Simulation summary

| Crystal | Space group | Case | Theory | Remark | Computed VBM–CBM gap [eV] | lab value |
|---|---|---|---|---|---|---|
| AlPS4 | I-4 | +1% biaxial strain in the (001) plane | DFT-HSE06 | - | 3.59 | - |
| Al1 C2 Nb1 Ti2 | P6$_3$mc | - | DFT-PBEsol | - | 0.00 | - |
| Ni1 Pd1 Si2 Zr1 | I$\bar{4}$m2 | - | HISS | - | 0.00 | - |
| Mg3Au4Sn | Im-3m | - | DFT-HSE06 | - | 0.00 | - |
| akimotoite (magnesium metasilicate) | - | - | DFT-HSE06 | - | 8.01 | MgSiO3 (enstatite, Pbca): band gap = 8.8 eV (300 K, normal-incidence specular reflectance) |
| Au1 F2 Li1 | R$\bar{3}$m | - | r²SCAN50 | - | 5.51 | - |
| Hf1 S6 Ti1 Zr1 | P3m1 | +1.5% uniaxial strain along [11-20], other dimensions held | DFT (LDA) | doubtful: the cells may differ in a second way, such as a distortion that only some of them made, so their differences needn't come from the stated change | 0.31 | - |
| As8 B3 Ga5 | R3m | - | GW (G0W0 from PBE) | - | 0.86 | - |
| Co1 Cu1 | Pm$\bar{3}$m | - | HISS | - | 0.00 | - |
| Ba1 Mn1 O1 S1 | P2$_1$/m | +2% biaxial strain in the (010) plane | r²SCAN+rVV10 | - | 1.96 | - |
| boron phosphide (BP) | P$\bar{6}$m2 | -2% uniaxial strain along [1-100] | r²SCAN+rVV10 | - | 0.78 | unstrained BP (adamantine, F-43m): band gap = 2.0 eV (300 K) |
| Ba2 Pd1 Sr3 | C2/m | - | DFT (LDA) | - | 0.00 | - |
| Zn5SSe3Te | Imm2 | - | MN15 | - | 3.28 | - |
| Al2 Co1 Pt2 Ru1 Ti2 | C222 | - | HISS | - | 0.00 | - |
| C3 Nb1 Ta5 | Cm | - | AM05 | - | 0.00 | - |
| ordered In$_{0.5}$Al$_{0.5}$N | Pmn2$_1$ | +1.6% uniaxial strain along [010] | DFT-HSE06 | - | 2.12 | In0.5Al0.5N (alloy, wurtzite, P63mc): optical gap = 2.56 eV (film, sputtered on sapphire, degenerate n-type 10^20-10^21 cm-3, Burstein-Moss shifted) |
| In1 Ru3 Zr2 | P4/mmm | - | DFT-HSE06 | - | 0.00 | - |
| Ba2 O6 Sc1 Ta1 | Amm2 | - | DFT-PBEsol | doubtful: two programs disagree under PBEsol | 1.19 | Ba2 O6 Sc1 Ta1 (Fm-3m): band gap = 4.66 eV (powder, diffuse reflectance) |
| Ag1 Ca6 Pt1 | Amm2 | - | optPBE-vdW | - | 0.00 | - |
| diindium pentatelluride (In$_2$Te$_5$) | I4/m | -3% biaxial strain in the (001) plane | DFT-HSE06 | - | 1.40 | - |
| Bi4 Ge1 Te7 | P$\bar{3}$m1 | +4.5% shear strain between [1-100] and [0001] | optB88-vdW | - | 0.29 | unstrained Bi4 Ge1 Te7 (P-3m1): band gap = 0.21 eV (powder, temperature dependence of resistivity in the intrinsic region) |
| Ag1 Ca1 Cd1 La1 | P4mm | - | DFT-HSE06 | - | 0.00 | - |
| ordered BaPdSi$_{0.5}$Ge$_{2.5}$ | Amm2 | +3.6% shear strain between [010] and [100] | HISS | - | 0.00 | - |
| ordered Mg$_{0.5}$Zn$_{0.5}$O | P$\bar{4}$m2 | - | QSGW | - | 5.56 | Mg0.5Zn0.5O (alloy): band gap = 4.5 eV (film, metastable solid solution) |
| Cs4 H4 S3 Se1 | Cm | - | DFT-HSE06 | - | 4.05 | - |
| Ca1 Pb4 S1 Se4 | I4/m | - | HISS | - | 1.63 | - |
| Y2C3N6 | C2/m | -1.5% biaxial strain in the (001) plane | HISS | - | 4.08 | - |
| Hf2 Mg1 N1 Sc1 | P4/mmm | - | DFT-HSE06 | - | 0.00 | - |
| zinc-blende MgSe | F-43m | - | SCAN | - | 3.34 | band gap = 4.05 eV (zinc blende, 300 K) |
| Mg1 Se6 Zn5 | P3m1 | - | GW (G0W0 from HSE06) | - | 3.08 | - |
| Ni4Au | R-3m | - | DFT-HSE06 | doubtful: the cell isn't fully relaxed | 0.00 | - |
| Ag1 As2 Sc3 Se2 | P$\bar{4}$m2 | on the lattice of AgAl3As2Se2 | rMS-RPBEl | - | 0.78 | - |